Simulation summary

Measurements on PdSn2 (I41/acd) find a volume of 21.37 Å³/atom (diffraction). At the r²SCAN level, PdSn₂ (Fm3̄m) shows a volume of 22.7 Å³/atom. According to r²SCAN+rVV10, the Cs₂Ba (0001) surface (P6₃/mmc) has a work function of 2.22 eV. At the r²SCAN level, Rb₂SnO₂ (P2₁2₁2₁) shows a density of 4.38 g/cm³, an energy above competing phases of -14 meV/atom and a cohesive energy of 3.60 eV/atom. According to r²SCAN+rVV10, Ca3CdZnAs2S2 (P21/m) has a shear modulus of 40 GPa and a Young's modulus of 98 GPa.